First-principles data

| formula | symmetry | system | experimental value | functional | remark | result |
|---|---|---|---|---|---|---|
| ZnPbHg₆Te₈ | Pm, monoclinic | - | - | PBEsol+D3(BJ) | - | density of states N(E) averaged over approximately E_F ± 0.4 eV 0.130 states/eV per atom |
| KHgTlCl6 | P312 | - | - | PET-OMAD-S (machine-learned potential) | without LO-TO splitting | top zone-centre optical mode 240 cm^-1 |
| Na₂CuSbS₄ | I4̄2m, tetragonal | - | - | rMS-RPBEl | - | conduction-band effective mass 0.32 m0 |
| Cr₂ZrS₄ | C2/m, monoclinic | ferromagnetic (100) planes stacked antiferromagnetically | - | DFT-PBEsol | - | density of states N(E) averaged over approximately E_F ± 0.4 eV 0.545 states/eV per atom; largest atomic spin magnetic moment 2.647 Bohr magnetons; energy difference ΔE relative to the ferromagnetically initialised solution 27.93 meV per Cr atom |
| cubic perovskite BaBiO₃ | - | under 1.5 GPa | BaBiO3 (C2/m) at ambient pressure: volume = 16.51 Å³/atom (diffraction) | MACE-MPA-0 (machine-learned potential) | - | volume per atom 17.1 Å3/atom |
| Sr₂WO₄ | I4/mmm, tetragonal | - | - | DFT-PBEsol | - | volume per atom 14.0 Å3/atom |
| Sn₂SiGe₂ | R3m, rhombohedral | (0001) in-plane biaxial strain of -1.2% | - | DFT-PBEsol | - | volume per atom 26.3 Å3/atom |
| Cu3NbSe4 | I-42m | - | - | PET-OMat-S (machine-learned potential) | - | formation energy per atom -0.35 eV/atom |
| Ta₃Al | P4/mmm, tetragonal | - | - | N12 | - | K_0 193 GPa |
| K5H4Br | R-3m | - | - | DFT-PBEsol | without LO-TO splitting | top zone-centre optical mode 735 cm^-1 |
| YbB₁₂ | Fm3̄m, cubic | - | - | DFT-r2SCAN | without LO-TO splitting | top zone-centre optical mode 1061 cm^-1 |
| Al₃CdBi | P2₁/m, monoclinic | - | - | DFT-PBEsol | - | density 6.423 g/cc; average nearest-neighbor distance 2.857 angstrom; cell parameter a 4.061 angstrom; lattice parameter b 4.069 angstrom; c-axis length 12.59 angstrom; conventional unit-cell parameter β 90.59 deg |